Calculated properties

formula & symmetry & system & method & calculated band gap [eV] & experiment \\
\hline
intermetallic Ru$_3$Al$_5$ & C2/m & - & optPBE-vdW & 0.00 & - \\
BeHg$_4$Se$_2$Te$_3$ & R3m & - & PBEsol & 0.00 & - \\
Zn$_3$PbSe$_3$Te & Imm2 & - & B3PW91 & 1.47 & - \\
C$_{26}$H$_{20}$N$_2$O$_4$S$_4$ & C2/c & - & optB88-vdW & 0.99 & - \\
intermetallic Ru$_5$Co$_2$ & C2/m & parallel magnetic moments & HSE06 & 0.00 & - \\
magnesium iridium zinc oxide MgIrZn$_2$O$_6$ & R3 & - & PBEsol & 0.00 & - \\
intermetallic Ni$_3$Co & P6$_3$/mmc & +2.4% biaxial strain parallel to (0001) & PBEsol+DMFT & 0.00 & - \\
Ge$_2$Sb$_2$Se$_5$ & P$\bar{3}$m1 & ordering with P$\bar{3}$m1 symmetry, 14% of pairs unlike & LDA & 0.00 & - \\
Sc$_2$GeTe & I$\bar{4}$2d & - & HSE06 & 1.02 & - \\
intermetallic ZrTi$_4$Ir & C2/m & +1.5% biaxial strain parallel to (001) & PBEsol & 0.00 & - \\
zinc cadmium oxide Zn$_2$CdO$_3$ & Cmc2$_1$ & - & HSE06@PBE & 1.87 & - \\
lithium bismuth niobium oxide LiBi$_4$Nb$_3$O$_{14}$ & C2/c & sheared by +3% between the [001] and [010] axes & LDA & 2.86 & unstrained LiBi4Nb3O14 (C2/c): band gap = 3.0 eV (UV-visible spectra) \\
BeFeSi & I4mm & - & r²SCAN & 0.59 & - \\
strontium ruthenium oxide Sr$_3$RuO$_6$ & C2/m & under uniaxial strain of -1% in the [100] direction & r²SCAN & 0.00 & - \\
gallium aluminum arsenide Ga$_4$Al$_3$As$_7$ & R3 & pressurized to 2 GPa & HSE06 & 2.07 & - \\
intermetallic Fe$_2$Ni$_7$ & P$\bar{6}$2m & -2.4% biaxial strain parallel to (10$\bar{1}$0) & PBEsol+DMFT & 0.00 & - \\